At the HSE06+D3 level, Ag2GeSe2S [Cmc2_1] shows a cell volume per atom of 23.4 Å³ per atom.
According to DFT-r2SCAN, Na3Ca2SbS6 [C2/m] has a cell volume per atom of 22.4 Å³ per atom.
At the DFT-r2SCAN level, Ag4Cu8WP3S16 [Cm] shows a cell volume per atom of 18.8 Å³ per atom.
At the r2SCAN+rVV10 level, Mg2Ag5Zn5 [C2/m] shows a cell volume per atom of 15.8 Å³ per atom.
At the DFT-PBEsol level, D022-TiGa3 shows a cell volume per atom of 15.2 Å³ per atom. As measured, it has a volume of 15.67 Å³/atom (diffraction).
At the DFT-HSE06 level, BiSbO4 [Pnna] shows a cell volume per atom of 13.4 Å³ per atom. In the lab, BiSbO4 (C2/c) shows a volume of 12.86 Å³/atom (293 K, diffraction).
At the DFT-r2SCAN level, La2PtCu3 [Fmmm] shows a cell volume per atom of 21.1 Å³ per atom.
At the DFT-r2SCAN level, CaHfRh4Si4 [P4/mmm] shows a cell volume per atom of 15.8 Å³ per atom.
According to r2SCAN+rVV10, Mg5Te4S [I-4m2] has a cell volume per atom of 30.9 Å³ per atom.
At the DFT-r2SCAN level, Tb2Pt12Si7 [P-3] shows a cell volume per atom of 15.8 Å³ per atom.
At the r2SCAN+rVV10 level, ScTe2 [Pnma] shows a cell volume per atom of 31.2 Å³ per atom.
At the r2SCAN+U level, Li3Cr2VO6 [C2/m] shows a cell volume per atom of 8.8 Å³ per atom.
At the DFT-r2SCAN level, TiBi2 [I4/mcm] shows a cell volume per atom of 24.4 Å³ per atom.
At the DFT-r2SCAN level, Sc3GaO6 [R-3] shows a cell volume per atom of 11.4 Å³ per atom.
At the DFT-r2SCAN level, LaGd7Ga8O24 [Cm] shows a cell volume per atom of 11.3 Å³ per atom.
At the optB86b-vdW level, AlSiTe [R-3m] shows a cell volume per atom of 27.2 Å³ per atom.
At the DFT-r2SCAN level, Mg2V4O9 [C2/c] shows a cell volume per atom of 9.9 Å³ per atom.
At the DFT-r2SCAN level, Ce3GaC [Pm-3m] shows a cell volume per atom of 24.3 Å³ per atom.
At the r2SCAN+rVV10 level, Suzuki-type Li6MgBr8 shows a cell volume per atom of 21.5 Å³ per atom.
According to DFT-r2SCAN, Zn2Mn3O8 [P6_3mc] has a cell volume per atom of 10.1 Å³ per atom.
According to DFT-r2SCAN, Ag8Hg3RhSn4Se16 [Cm] has a cell volume per atom of 27.7 Å³ per atom.
At the DFT-r2SCAN level, La2Mg3Ag9 [C222] shows a cell volume per atom of 20.6 Å³ per atom.
At the DFT-r2SCAN level, Nd5Sb3 [P63/mcm] shows a cell volume per atom of 30.8 Å³ per atom.
According to DFT-r2SCAN, La12Ni23Rh36Be [P-6m2] has a cell volume per atom of 16.0 Å³ per atom.
According to DFT-PBEsol, Ba2V5O9 [P4/mmm] has a cell volume per atom of 11.1 Å³ per atom.
At the DFT-HSE06 level, Ag2MgSiS4 [I-4] shows a cell volume per atom of 21.8 Å³ per atom.
At the r2SCAN+rVV10 level, Bi2MgTiO6 (bismuth magnesium titanate) [P2_1/c] shows a cell volume per atom of 11.9 Å³ per atom.
According to DFT-r2SCAN, MnIn31O32 [I4mm] has a cell volume per atom of 18.1 Å³ per atom.
At the DFT-r2SCAN level, BaZnS2 [Pnma] shows a cell volume per atom of 24.9 Å³ per atom.
According to r2SCAN+rVV10, Hf2RuOs [Fm-3m] has a cell volume per atom of 16.8 Å³ per atom.
At the DFT-r2SCAN level, Ac3Mg2Au3In [Amm2] shows a cell volume per atom of 27.4 Å³ per atom.
According to DFT-r2SCAN, double perovskite Sr2ScNbO6 [P2_1/c] has a cell volume per atom of 13.1 Å³ per atom.